Calculations on a freestanding sheet of ZrSe2I2 with HSE12s yield a VBM depth below vacuum of 6.43 eV. Calculations on the (110) surface of HgGeSe in No. 31 (film thickness 9.9 Å) with LDA yield a VBM depth below vacuum of 4.85 eV. With HISS+SOC, we obtain for the (010) surface of CdTe in Pbca (18.4 Å film) a VBM depth below vacuum of 5.78 eV. In experiments on CdTe (F-43m), the ionisation energy is 5.9 eV (photoemission threshold). Calculations on the (001) surface of GeSi2 in No. 53 (11.0-Å-thick slab passivated with hydrogen) with N12 yield a VBM depth below vacuum of 4.46 eV. With HISS, we obtain for the (101) surface of PdS in No. 131 (film thickness 9.1 Å) a VBM depth below vacuum of 6.49 eV. With PBEsol, we obtain for the (110) surface of CsClF in No. 139 (film thickness 9.0 Å) a VBM depth below vacuum of 6.05 eV. Calculations on the (010) surface of SrHN in Cmcm (12.6 Å film) with TM yield a VBM depth below vacuum of 2.26 eV. With HSE06+D3, we obtain for a freestanding sheet of InGaSeTe in No. 186 (3-layer) (remark: doubtful) a VBM depth below vacuum of 6.09 eV. With HSE03, we obtain for the (10-10) surface of Sn2NiF6 in No. 147 (film thickness 10.1 Å) a VBM depth below vacuum of 6.88 eV. With HLE17, we obtain for the (10-10) surface of In2AlAs3 in No. 186 (film thickness 7.3 Å) a VBM depth below vacuum of 6.15 eV. With HSE06, we obtain for the (11-20) surface of Ca2SnTe3 in P-3m1 (4.5 Å film) a VBM depth below vacuum of 5.25 eV. Calculations on the (11-20) surface of K4ZnSb2 in R-3m (11.9 Å film) with PBEsol yield a VBM depth below vacuum of 3.04 eV. Calculations on the (100) surface of Ca2AsH in No. 129 (film thickness 8.7 Å) with LDA yield a VBM depth below vacuum of 3.17 eV. With r2SCAN+D3(BJ), we obtain for a freestanding sheet of In2TeS in No. 160 (thickness 1 layer) (remark: doubtful) a VBM depth below vacuum of 5.89 eV. Calculations on the (100) surface of CsTiSeS2 in No. 2 (film thickness 10.8 Å) with PBEsol yield a VBM depth below vacuum of 5.05 eV. Calculations on the (110) surface of GaAlNAs in No. 17 (film thickness 10.7 Å) with r2SCAN yield a VBM depth below vacuum of 4.95 eV. With HSE06, we obtain for the (010) surface of Ag2HgSiS3Te in Cm (4.0 Å film) a VBM depth below vacuum of 5.92 eV. Calculations on the (11-20) surface of SrHgPb in No. 186 (film thickness 5.0 Å) with PBEsol yield a VBM depth below vacuum of 3.33 eV. Calculations on a freestanding sheet of ZrPtSSe3 in No. 8 (thickness 1 layer) with r2SCAN+rVV10 (remark: doubtful) yield a VBM depth below vacuum of 5.69 eV. Calculations on a freestanding sheet of Sn5Ge3O8 in No. 25 (thickness 1 layer) with HSE06 yield a VBM depth below vacuum of 5.06 eV. Calculations on the (010) surface of Cd2ZnSe3 in No. 44 (film thickness 12.6 Å) with r2SCAN+D3(BJ)-ATM yield a VBM depth below vacuum of 5.86 eV. With LDA, we obtain for the (100) surface of InAlAsSb in No. 31 (film thickness 19.5 Å) a VBM depth below vacuum of 5.05 eV. Calculations on the (110) surface of Ra2TlTaO6 in No. 225 (film thickness 6.0 Å) with PBEsol yield a VBM depth below vacuum of 5.48 eV. With r2SCAN, we obtain for the (100) surface of CsRbCaCl4 in No. 107 (film thickness 10.6 Å) a VBM depth below vacuum of 6.44 eV. With r2SCAN, we obtain for a thin (110)-oriented layer of Rb3Bi (~10 Å thick) a VBM depth below vacuum of 2.64 eV. Calculations on the (001) surface of CsAu2F7 in No. 15 (film thickness 6.3 Å) with r2SCAN+D3(BJ)-ATM yield a VBM depth below vacuum of 8.19 eV. With HSE12s, we obtain for the (100) surface of KNaLaNbO5 in P4/nmm (8.6 Å film) a VBM depth below vacuum of 5.33 eV. Calculations on a freestanding sheet of gamma-InSe in No. 160 (thickness 1 layer) with r2SCAN+D4 yield a VBM depth below vacuum of 6.23 eV. Calculations on the (010) surface of double perovskite La2ZnRhO6 (film thickness 5.7 Å) with HSE06 (remark: doubtful: this k-mesh is coarse for a metal) yield a VBM depth below vacuum of 6.07 eV. With HSE06, we obtain for the (110) surface of InP (film thickness 10.4 Å) a VBM depth below vacuum of 5.61 eV. In the lab, the (110) surface of InP (F-43m) shows an ionisation energy of 5.85 eV ((110) face, photoemission). With HSE06, we obtain for the (010) surface of Eu2CN2Cl2 in No. 12 (film thickness 10.3 Å) a VBM depth below vacuum of 3.74 eV. Calculations on the (010) surface of Pb5S2SeTe2 in No. 12 (film thickness 4.4 Å) with PBEsol yield a VBM depth below vacuum of 4.62 eV.